Simulation summary

PBEsol+U gives manganese zinc titanium oxide (MnZnTi2O6) (space group R3, no. 146) (under +2.25% shear between [1-100] and [11-20]) a highest spin moment of any atom of 4.595 μB.
HSE predicts that molybdenum tin sulfide (MoSn2S6) (space group C2/m, no. 12) (-3.6% biaxial (001) strain at constant perpendicular cell length) has a highest spin moment of any atom of 1.696 μB.
r²SCAN gives CoVO2F2 (space group Ama2, no. 40) a highest spin moment of any atom of 2.730 μB.
PBE+U gives RbCuVF5 (space group Imma) a highest spin moment of any atom of 1.990 μB.
PBE+U gives silver nickel fluoride (Ag5NiF8) (space group R-3m, no. 166) a highest spin moment of any atom of 1.840 μB.
GGA-PBE gives the Y-Zr-Ni compound Y4ZrNi25 (space group Cmmm, no. 65) a highest spin moment of any atom of 0.410 μB.
DFT-LDA predicts that paraelectric hexagonal YMnO3 (space group P63/mmc) (spins ferromagnetic) has a highest spin moment of any atom of 3.636 μB. In the lab, YMnO3 (hexagonal, P63cm) shows an ordered moment of 2.9 μB (for Mn, 30 K, neutron powder diffraction).
WC predicts that α-Cr2O3 has a highest spin moment of any atom of 2.637 μB. In experiments on Cr2O3 (R-3c), the ordered moment is 2.48 μB (for Cr, by spherical neutron polarimetry).
GGA-PBE predicts that titanium silicide (TiSi2) (space group Fm-3m, no. 225) (remark: doubtful) has a highest spin moment of any atom of 0.025 μB.
WC gives a sheet of MnBi2Te4 a highest spin moment of any atom of 4.347 μB.
GGA-PBE predicts that barium tantalum titanium oxide (Ba3TaTi2O9) (space group P4/mmm, no. 123) (uniaxially strained by +2% along [110], zero transverse strain) (remark: doubtful) has a highest spin moment of any atom of 0.273 μB.
GGA-PBEsol predicts that aluminum scandium iron oxide (AlScFe2O6) (space group R3, no. 146) has a highest spin moment of any atom of 3.594 μB.
DFT-LDA gives iron nickel oxide (Fe3NiO4) (space group Pmmm, no. 47) ((001) biaxial strain, ε = +1%) a highest spin moment of any atom of 3.641 μB.
HSE predicts that FeAlNAs (space group P3m1, no. 156) (remark: not the ground state) has a highest spin moment of any atom of 3.893 μB.
AM05 predicts that lutetium chromium oxide (LuCrO3) (space group Pnma, no. 62) (remark: not the ground state) has a highest spin moment of any atom of 2.676 μB. Experiment gives it an ordered moment of 2.5 μB (orthorhombic perovskite, for Cr, neutron diffraction).
GGA-PBE predicts that westerveldite (FeAs) has a highest spin moment of any atom of 1.151 μB. Experimentally, FeAs (Pnma) has an ordered moment of 0.51 μB (MnP type, for Fe, double-helix order).
GGA-PBEsol predicts that MnCd2S3 (space group I-4m2) (on the lattice of MnHg2S3) has a highest spin moment of any atom of 3.863 μB.
r²SCAN gives Fe11ZnO16 (space group P-4m2) a highest spin moment of any atom of 4.120 μB.
GGA-PBE predicts that Mn4CoB2P (space group I4/mcm, no. 140) has a highest spin moment of any atom of 2.100 μB.
revPBE predicts that chromium iron oxide (CrFeO3) (space group R32, no. 155) has a highest spin moment of any atom of 3.757 μB.
r²SCAN gives cesium bismuth vanadium chloride (Cs4BiVCl12) (space group P-3m1, no. 164) a highest spin moment of any atom of 0.535 μB.
GGA-PBEsol gives potassium sodium chromium fluoride (KNaCr2F8) (space group Immm, no. 71) a highest spin moment of any atom of 2.303 μB.
GGA-PBE predicts that MnP2FeO6 (space group R3, no. 146) ((0001) biaxial strain, ε = -0.5%) has a highest spin moment of any atom of 3.905 μB, a strain-induced change in total energy of 0.229 meV per atom and an average in-plane normal stress (+ tensile, − compressive) of -0.499 GPa.
r²SCAN predicts that nickel bromide (NiBr2) (space group P-3m1, no. 164) (octahedral 1T input geometry) has a highest spin moment of any atom of 1.503 μB. Experiment gives NiBr2 (R-3m) an ordered moment of 2 μB (for Ni).